Simulation summary

BiSbTe₃, nanosheet by PET-OMAD-S (machine-learned potential) → in-plane ⟨Y2D⟩ 39.74 N/m
CdBiO₂Cl, nanosheet by PBE → EA 3.6 eV
HfTiSe4 (Cmmm), at 6 GPa by PBEsol → cell volume per atom 22 Å^3/atom
GeBi2Sb2Te7 (P3m1), -1.5% biaxial strain in the (0001) plane by r²SCAN → hole conductivity effective mass (directional harmonic mean) 0.060 m_0
cadmium diarsenide (Pna2₁) by PBE → lowest optical phonon frequency at Γ (imaginary shown as negative) 40.90 cm-1
lithium oxybromide (Pm3̄m), in the Li₃OCl lattice by LDA (remark: without LO-TO splitting) → highest-frequency Γ mode without LO–TO splitting 597 cm-1
PbSn₄SeTe₄ (I4/mmm), -1% biaxial strain parallel to (001) by PBEsol → cell volume per atom 30 Å^3/atom
MgSnO₂ (P3m1) by PBE → cell volume per atom 16 Å^3/atom
Li2TaAsO6 (R-3) by PBEsol → formation energy -2.2 eV/atom
LuCo₂B (P6₂22) by PBE → cell volume per atom 13 Å^3/atom
12R-PbI2 (R-3m) by rVV10 → cell volume per atom 43 Å^3/atom; vs lab value: volume = 41.84 Å³/atom (diffraction)
Be₃ZnO₄ (Amm2), shear strain of +2.4% between the [001] and [010] directions by PBEsol → mean nearest-neighbour (NN) spacing 1.659 Å, minimum distance from O to its nearest neighbors 1.587 Å, largest O–ligand distance in the first coordination shell 1.949 Å
Co₂PdFe (P2₁/m) by optB88-vdW (remark: doubtful: it includes the strain energy of another functional's geometry) → formation energy 0.1 eV/atom
NbW₂Mo (C2/m), ordered, space group C2/m, 67% unlike pairs by SCAN (remark: doubtful: it includes the strain energy of another functional's geometry) → formation energy 0.0 eV/atom
Au2BiSn (P-6m2) by rSCAN (remark: doubtful) → average Fermi velocity 8.245 10⁵ m/s
GaAl3N4 (Cm), +1% biaxial strain in the (001) plane by PBEsol → cell volume per atom 11 Å^3/atom
Ga₃As₂Sb (P3m1), +2% (0001) biaxial strain, out-of-plane dimension fixed by PET-MAD-S 1.6 (machine-learned potential) → energy relative to the unstrained structure 8.619 meV/atom, mean in-plane stress σ∥ (positive = tensile) 2.658 GPa
AgNdO₂ (I4₁/amd) by r²SCAN → magnetic moment per atom 0.7 μ_B/atom
MoZrS4 (Cmmm) by r²SCAN → largest Mo–ligand distance in the first coordination shell 2.452 Å
ScGaAl2N4 (P-42m), +1.5% shear strain between [001] and [100] by PBEsol (remark: doubtful) → hole conductivity effective mass (directional harmonic mean) 2.381 m_0
Bi₂Se (P3̄m1), +0.5% biaxial strain parallel to (0001) by GFN1-xTB (tight binding) (remark: doubtful: it relaxed to a cell whose proportions differ from the given one's by over 8%) → cell volume per atom 28 Å^3/atom
GeSc2SeTe3, sheet by rev-vdW-DF2 → cell parameter a 4.017 Å, mean nearest-neighbour (NN) spacing 2.785 Å, thickness between the outermost atoms 11.02 Å, minimum distance from Te to its nearest neighbors 2.778 Å, largest Te–ligand distance in the first coordination shell 3.027 Å
Au₆In₄SnBi (C2/m), -3.6% (010) biaxial strain, out-of-plane dimension fixed by PBE (remark: doubtful: a control may not isolate what it is meant to, or may not be quite as described) → density of electronic states g(E) within roughly 0.4 eV on either side of the Fermi level 0.385 states/eV per atom, energy relative to the unstrained structure 16.91 meV/atom, mean in-plane stress σ∥ (positive = tensile) -3.347 GPa
TiSi₃O₈ (C2/m) by PBE → average distance from the Si site to its 6 nearest neighbors 1.812 Å